We ran DFT (PBE) on layered lithium nickel dioxide in #166 (under biaxial strain of +1.2% in the (0001) plane) and found that its cell volume per atom is 8.8 Å^3/atom.
When F1 O7 Ta3 in #65 is calculated with PW91, the cell volume per atom is 12.3 Å^3/atom.
We ran DFT-LDA on Ge1 Si2 in #164 (under biaxial strain of -1% in the (0001) plane) and found that its conduction-band effective mass is 0.26 mₑ.
We ran DFT (r2SCAN) on CdCuSSe in R3m (on the lattice of CdMnSSe) and found that its DOS near E_F (about ±0.4 eV) is 0.595 states/eV per atom.
When tetragonal strontium titanium trioxide in #140 is calculated with PET-MAD-S 1.6+D3(BJ) (machine-learned potential), the cell volume per atom is 11.8 Å^3/atom. In the lab, it shows a volume of 11.84 Å³/atom (diffraction).
When wolframite-type scandium orthotantalate ((001) in-plane biaxial strain of -4.5%, no out-of-plane cell relaxation) is calculated with PET-MAD-S 1.6+D3(BJ) (machine-learned potential), the minimum optical phonon frequency ω_min at the Γ point (imaginary modes negative) is 60.68 cm-1.
When C8 Co5 in #216 is calculated with DFT (PBEsol), the volumetric mass density is 4.640 g/cm3, the mean nearest-neighbour (NN) spacing is 1.783 angstrom, the lattice parameter a is 8.239 angstrom and the C-site bond distance averaged over the first neighbor shell is 1.777 angstrom.
We ran DFT (PBE) on Sn3Se2O4 in C2 and found that its hole effective mass (harmonic mean over directions) is 2.260 mₑ.
When trimagnesium diphosphide in #224 (under biaxial strain of +0.75% in the (111) plane) is calculated with HSE06@PBE, the computed energy band gap is 1.75 eV. When unstrained Mg3P2 (Ia-3) is measured, the band gap is 1.6 eV (approximate value).
We ran DFT (PBE) on Co1 Ni1 Ti1 Y1 in #26 (in the YScCoNi lattice) (remark: doubtful: the result may have an error that comes from the set-up or the analysis) and found that its average distance from the Ti site to its 7 nearest neighbors is 2.729 angstrom.
We ran DFT (r2SCAN) on ordered W0.75Mo0.25O3 in #8 (2.5 GPa) and found that its cell volume per atom is 13.8 Å^3/atom.
When ordered Zr0.5Hf0.5O2 in #59 is calculated with DFT-LDA, the cell volume per atom is 10.7 Å^3/atom.
We ran WC on Li2AgHF2 in P-3m1 (+3% biaxial strain in the (0001) plane, other dimensions held) (remark: doubtful) and found that its DOS near E_F (about ±0.2 eV) is 0.080 states/eV per atom.
We ran DFT (PBE) on ordered Hf0.25Ti0.75Si in #47 ((010) in-plane biaxial strain of +4.5%, no out-of-plane cell relaxation) (remark: doubtful: the k-mesh, or the interpolation on it, may be too coarse) and found that its DOS near E_F (about ±0.2 eV) is 0.580 states/eV per atom.
We ran GFN1-xTB (tight binding) on Al1 Ga5 N6 in #8 (under biaxial strain of -1.2% in the (001) plane) and found that its cell volume per atom is 12.6 Å^3/atom.
We ran WC on Ba1 O6 Pb1 Ti2 in #123 (in the BaPbHf2O6 lattice) and found that its computed smallest valence-to-conduction band gap at the same k-point is 1.651 eV.
When Al2 Cu1 Ti1 in #160 is calculated with PET-OMat-S (machine-learned potential), the cell volume per atom is 15.3 Å^3/atom.
When wurtzite indium monoantimonide in #186 is calculated with DFT (r2SCAN), the Hill shear modulus is 21.35 GPa, the Young's modulus (Voigt–Reuss–Hill average) is 54.63 GPa, the elastic stiffness c11 is 73.58 GPa, the elastic stiffness c12 is 30.12 GPa, the elastic stiffness c13 is 19.24 GPa and the elastic stiffness c33 is 86.77 GPa. Measurements on InSb (F-43m) find a shear modulus of 23 GPa (isotropic average). Measurements on InSb (zincblende, F-43m) find a Young's modulus of 61.9 GPa (isotropic polycrystal average).
When metallic silver in #12 (under biaxial strain of +2.4% in the (001) plane) is calculated with EAM (force field), the cell volume per atom is 17.3 Å^3/atom. Measurements on unstrained Ag (Fm-3m) find a volume of 17.06 Å³/atom (diffraction).
We ran DFT (r2SCAN) on natroxalate (NaCO2) and found that its lattice parameter a is 3.419 angstrom, its b-axis length is 5.245 angstrom, its length of lattice vector c is 10.32 angstrom, its volumetric mass density is 2.407 g/cm3, its mean nearest-neighbour (NN) spacing is 1.522 angstrom and its angle β between the conventional lattice vectors a and c is 92.04 °. Measurements on NaCO2 (P21/c) find a = 3.479 Å (X-ray diffraction, on the paper's own axes).
When Co3Pt2Ni3 in Pm (+4.5% uniaxial strain along [010]) is calculated with revPBE, the DOS near E_F (about ±0.2 eV) is 1.215 states/eV per atom, the near-E_F spin polarization is -72.62 % and the largest on-site spin moment is 1.844 μB.
We ran DFT (PBE) on GeTiO4 in F-43m (remark: doubtful) and found that its hole effective mass (harmonic mean over directions) is 2.311 mₑ.
When In1 N7 Sc4 Y2 in #160 (under biaxial strain of +2% in the (11-20) plane) is calculated with DFT (PBE) (remark: doubtful: the gap is so narrow that the bands may be inverted), the conduction-band effective mass is 0.31 mₑ.
We ran DFT (PBEsol) on Al12 Mo1 Nb1 Ti2 in #47 (under biaxial strain of -1% in the (100) plane) and found that its lattice parameter a is 3.827 angstrom, its b-axis length is 7.526 angstrom, its length of lattice vector c is 8.428 angstrom, its volumetric mass density is 4.161 g/cm3, its mean nearest-neighbour (NN) spacing is 2.679 angstrom and its shortest Ti–neighbor distance in the first coordination shell is 2.678 angstrom.